First-principles data

Formula; Space group; System; measured; Method; Remark; Result
triclinic Mo3S4Se2; P1; -; -; PET-MAD-S 1.6+D3(BJ) (machine-learned potential); -; "Voigt–Reuss–Hill shear modulus 34.09 GPa; Hill-averaged Young's modulus 81.93 GPa; largest normal-mode wavenumber at the simulation cell's Brillouin-zone center 419.5 cm-1; ΔH_mix relative to MoSe2 (R3m) and MoS2 (R3m) -0.160 meV per atom"
tetragonal CNZr2; P4/mmm; -; -; PBEsol; -; "N(E_F) 0.246 states/eV per atom; average v_F 8.092 10⁵ m/s"
orthorhombic Mo2NbS8W; Pmm2; As_{S} (next to 1 Mo and 2 Nb), substitution level 1/16; -; MACE-MPA-0 (machine-learned potential); doubtful: it includes the strain energy of another functional's geometry; substitutional energy 1.5 eV
tetragonal NNbO; I41md; (1 1 0) slab, 7.0 Å thick film; NNbO (P21/c): optical gap = 2.1 eV (at an unstated temperature, on a film); HSE06@PBE; -; theoretical smallest direct gap 3.355 eV
NbP3Ta2; -; (10-10) slab, ~10 Å slab cut parallel to {11-20} of the hexagonal parent structure, with W occupying the outermost Ta sites; -; optB86b-vdW; -; E_vac − E_F 4.8 eV
β-gallium monosulfide; P63/mmc; freestanding sheet, 3-layer-thick film; -; PBE+D3(BJ); -; m_e* 0.51 m_e
rhombohedral ordered Ga0.6In0.4Sb; R3m; (11-20) slab, 8.9 Å thick film; -; PBEsol; -; E_vac − E_CBM 4.0 eV
rhombohedral aluminum(III) oxide (Al2O3); R-3; Va_{Al}⁰ (site 1 of 3), O-rich case, periodic cell with 70 atoms; -; LDA; doubtful: it includes the strain energy of another functional's geometry; defect formation energy 4.6 eV